DFT results

Q: What does DFT-PBEsol give for Al2NP (R3m)?
A: The cell volume per atom is 15.0 Å3/atom.

Q: What does DFT-PBEsol give for hexagonal close-packed rhenium?
A: The cell volume per atom is 14.6 Å3/atom.
Experimentally, it has a volume of 14.71 Å³/atom (diffraction).

Task: estimate the DFT (LDA) result for Ga3Li (Pm-3m, #221).
Answer: cell volume per atom 15.2 Å3/atom

Task: estimate the DFT-r2SCAN result for C15 yttrium dialuminide.
Answer: cell volume per atom 20.2 Å3/atom

Task: estimate the DFT-PBEsol result for LaCuS2 (R-3m).
Answer: cell volume per atom 28.7 Å3/atom
When LaCuS2 (P21/c) is measured, the volume is 20.70 Å³/atom (diffraction).

Q: What does SCAN give for zinc-blende mercury telluride (external pressure of 4 GPa)?
A: The cell volume per atom is 31.6 Å3/atom.
Experiment gives HgTe (F-43m) at ambient pressure a volume of 33.70 Å³/atom (diffraction).

Q: What does SCC-DFTB (tight binding) give for face-centered cubic silver (external pressure of 5 GPa)?
A: The cell volume per atom is 18.4 Å3/atom.
In the lab, Ag (Fm-3m) at ambient pressure shows a volume of 17.06 Å³/atom (diffraction).

Task: estimate the DFT (LDA) result for C (carbon) (R-3m, #166) (-1.5% (0001) biaxial strain).
Answer: cell volume per atom 8.6 Å3/atom
Experimentally, unstrained C (Fd-3m) has a volume of 5.67 Å³/atom (303 K, diffraction).

Q: What does DFT-r2SCAN give for rock-salt titanium nitride (-3.6% [110] uniaxial strain)?
A: The cell volume per atom is 9.3 Å3/atom.
In the lab, unstrained TiN (Fm-3m) shows a volume of 9.51 Å³/atom (diffraction).

Q: What does MACE-MPA-0 (machine-learned potential) give for rock-salt strontium selenide (Fm-3m, #225)?
A: The cell volume per atom is 31.2 Å3/atom.
Experiment gives it a volume of 30.23 Å³/atom (diffraction).

Q: What does DFT-PBEsol give for In2Ni (I4/mcm)?
A: The cell volume per atom is 18.1 Å3/atom.

Task: estimate the DFT-r2SCAN result for RuO2 (P42/mnm) (+0.75% uniaxial strain along [110]).
Answer: cell volume per atom 10.4 Å3/atom
Measurements on unstrained RuO2 (P42/mnm) find a volume of 10.45 Å³/atom (diffraction).

Task: estimate the MACE-MPA-0 (machine-learned potential) result for InI (indium(I) iodide) (P63/mmc, #194) (remark: doubtful: it relaxed to a cell whose proportions differ from the given one's by over 8%).
Answer: cell volume per atom 44.3 Å3/atom
Experimentally, InI (Cmcm) has a volume of 37.20 Å³/atom (diffraction).

Q: What does DFT-PBE give for WRu2Al (Fm-3m)?
A: The cell volume per atom is 14.4 Å3/atom.

Task: estimate the PET-OMAD-S (machine-learned potential) result for YB6 (yttrium hexaboride) (Pm-3m, #221).
Answer: cell volume per atom 9.7 Å3/atom

Q: What does DFT-r2SCAN give for hcp cadmium?
A: The cell volume per atom is 21.9 Å3/atom.
In experiments on it, the volume is 21.59 Å³/atom (diffraction).

Task: estimate the vdW-DF-C09 result for CaSi2 (Fm-3m).
Answer: cell volume per atom 23.7 Å3/atom
When CaSi2 (P-3m1) is measured, the volume is 22.25 Å³/atom (diffraction).

Q: What does WC give for Pt5Ca (P6/mmm, #191)?
A: The cell volume per atom is 18.0 Å3/atom.

Q: What does PET-OMAD-S (machine-learned potential) give for NaCl-type cesium fluoride (external pressure of 3 GPa)?
A: The cell volume per atom is 23.9 Å3/atom.
As measured, CsF (Fm-3m) at ambient pressure has a volume of 27.11 Å³/atom (diffraction).

Q: What does DFT-r2SCAN give for D022 tantalum trialuminide?
A: The cell volume per atom is 15.6 Å3/atom.
Experimentally, TaAl3 (I4/mmm) has a volume of 15.75 Å³/atom (293 K, diffraction).

Task: estimate the PET-OMAD-S (machine-learned potential) result for face-centered cubic technetium.
Answer: cell volume per atom 14.1 Å3/atom
In the lab, Tc (P63/mmc) shows a volume of 14.30 Å³/atom (diffraction).

Q: What does PET-MAD-S 1.6 (machine-learned potential) give for MoVN2 (Imm2, #44)?
A: The cell volume per atom is 9.3 Å3/atom.

Q: What does DFT-r2SCAN give for purple plague (AuAl2)?
A: The cell volume per atom is 18.2 Å3/atom.
Experiment gives it a volume of 18.00 Å³/atom (diffraction).

Q: What does DFT-PBE give for Li8Te3O (Pm-3m, #221)?
A: The cell volume per atom is 18.9 Å3/atom.